First-principles data

At the DFT-LDA level, PtCo2 in Fd-3m shows a magnetic moment of 1.3 μB per atom.

At the r2SCAN meta-GGA level, hexagonal Be2Hf in P6/mmm (+2.25% [11-20] uniaxial strain, lateral dimensions fixed) shows a density of states within about 0.2 eV of the Fermi level of 0.493 states/eV per atom, a mean Fermi velocity of 5.513 10⁵ m/s, an energy relative to the unstrained cell of 5.310 meV/atom and a uniaxial stress, positive in tension of 5.825 GPa.

According to vdW-DF-cx, monoclinic Rb2Pb3Te5 in C2/m has a formation energy of -0.5 eV per atom.

According to SevenNet-l3i5 (machine-learned potential), MgB2S4 in I4/m has a bulk modulus of 30 GPa.

According to optPBE-vdW, Co4Al3Si in P4/mmm has a density of states within about 0.2 eV of the Fermi level of 0.492 states/eV per atom, a spin polarisation near the Fermi level of 28.73 %, a largest spin moment on one atom of 0.503 μB, a magnetocrystalline anisotropy (positive for an easy axis) of 0.000 meV/atom, a magnetocrystalline anisotropy per volume (positive for an easy axis) of -0.005 MJ/m³ and an orbital moment of the most magnetic element of 0.008 μB.

According to LDA+U, orthorhombic Sc2MnTeO8 in Cmmm (NSP calculation) (remark: doubtful: it includes the strain energy of another functional's geometry) has an energy relative to the ferromagnetic start of 2066 meV per Mn atom.

At the DFT (PBEsol) level, tetragonal AgAuZnSiS4 in I-4 (remark: doubtful) shows a mean electronic relative permittivity of 8.106 and a long-wavelength refractive index (mean over directions) of 2.847.

At the PBEsol+D3(BJ) level, triclinic C12H8N2O4 in P-1 shows a computed smallest direct gap of 2.204 eV.

According to HSE06 hybrid DFT, tetragonal CsNa2SbSe4 in I-42m (uniaxial strain ε = -0.8% along [100]) has a computed smallest direct gap of 2.735 eV, a hole mass (harmonic mean over directions) of 1.636 m_e, an energy relative to the unstrained cell of 0.212 meV/atom and a uniaxial stress, positive in tension of -0.207 GPa.

At the r2SCAN meta-GGA level, tetragonal ZnSc2GeO6 in P4/mmm shows a formation energy of -2.1 eV per atom.

At the PET-OMAD-S (machine-learned potential) level, orthorhombic ordered Mg0.4Zn0.6S0.8Se0.2 in Imm2 shows a shear modulus (Hill average) of 23.62 GPa, a Young's modulus (Hill average) of 63.14 GPa, a Poisson's ratio (Hill average) of 0.337, a longitudinal speed of sound in a polycrystal of 5.196 km/s, a transverse speed of sound in a polycrystal of 2.579 km/s and an elastic Debye temperature of 311.7 K.

According to PET-OMat-S (machine-learned potential), orthorhombic NiRu2Cu5 in Pmmm has a formation energy of 0.2 eV per atom.

According to HSE06 hybrid DFT, L12 HfPt3 has a volume of 16 Å³ per atom. Experimentally, HfPt3 (P63/mmc) has a volume of 15.83 Å³/atom (diffraction).

At the DFT (PBEsol) level, tetragonal MgHfO3 (magnesium hafnate) in P4mm shows a static dielectric constant of 28.

According to r2SCAN meta-GGA, InVO4 in I41/a (+3% shear strain between [100] and [001]) has an energy relative to the unstrained cell of 1.057 meV/atom and a shear stress of 1.013 GPa.

At the DFT (PBEsol) level, monoclinic ordered SnS0.75Te0.25 in C2/c shows a mean distance from the Sn site to its 6 nearest neighbours of 2.945 Å.

According to DFT (PBEsol), monoclinic Ag4Zn2TiGeTe8 in C2 has a volume of 29 Å³ per atom.

At the TASK level, cubic Hg3SnS4 in Pm-3m (lattice fixed to that of Pb3SnS4) shows a density of states within about 0.2 eV of the Fermi level of 0.183 states/eV per atom.

According to PET-OMat-S (machine-learned potential), tetragonal Fe2Ir5Ni2Si in P4/mmm has a lowest optical phonon at the zone centre (negative if imaginary) of 50.95 cm⁻¹.

At the PET-OMAD-S (machine-learned potential) level, L12 YPd3 in Pm-3m shows a volume of 17 Å³ per atom. When it is measured, the volume is 16.74 Å³/atom (diffraction).

At the r2SCAN meta-GGA level, orthorhombic ordered ScTe0.75Se0.25 in Cmmm (Imma-type order, 42% pairs of dissimilar atoms) shows a volume of 24 Å³ per atom.

According to HSE06 hybrid DFT, monoclinic Sn3O4 (tritin tetroxide) in P2_1/c (uniaxial strain ε = +0.75% along [001]) has a computed band gap of 2.4 eV. In experiments on Sn3O4 (P21/c), the band gap is 2.46 eV (powder, nanostructure, UV-vis diffuse reflectance).

At the GW (G0W0@r2SCAN) level, Ba3As2Sb in P-62m (-3.6% biaxial strain in the (10-10) plane, other dimensions held) shows a computed smallest direct gap of 1.256 eV.

According to r2SCAN meta-GGA, trigonal Ba3Au2Zn2P4 in P-3m1 (under 4 GPa) has a density of states within about 0.4 eV of the Fermi level of 0.150 states/eV per atom.

At the MACE-MPA-0 (machine-learned potential) level, tetragonal Sc2FeAl4Sn2 in I4/mmm shows an elastic constant C44 of 21.76 GPa, a Poisson's ratio (Hill average) of 0.298, a longitudinal speed of sound in a polycrystal of 5.377 km/s, a transverse speed of sound in a polycrystal of 2.886 km/s and an elastic Debye temperature of 360.7 K.

According to r2SCAN+rVV10, triclinic ordered LaFeSi0.5Ge1.5 in P1 (remark: doubtful: it includes the strain energy of another functional's geometry) has a formation energy of -0.5 eV per atom.

According to DFT-LDA, ilmenite-type zinc metastannate (uniaxial strain ε = +0.5% along [0001]) has a hole mass (harmonic mean over directions) of 2.046 m_e.

According to HSE06 hybrid DFT, tetragonal IrNi in I4_1/amd (remark: without LO-TO splitting) has a highest zone-center phonon of 265 cm⁻¹.

According to MACE-MPA-0+D3(BJ) (machine-learned potential), monoclinic ordered Sc0.375Ga0.125Al0.5N in Cm (-1% (010) biaxial strain) has a volume of 12 Å³ per atom.

At the WC level, Sc4In3N7 in I4/mmm shows an electron effective mass of 0.29 electron masses.

At the PET-OMat-S (machine-learned potential) level, Hf4InGaN2 in P-6m2 shows a formation energy of -1.1 eV per atom.

At the SCAN level, tetragonal Rh2MnIn in P4/mmm (remark: doubtful: it includes the strain energy of another functional's geometry) shows a formation energy of -0.5 eV per atom.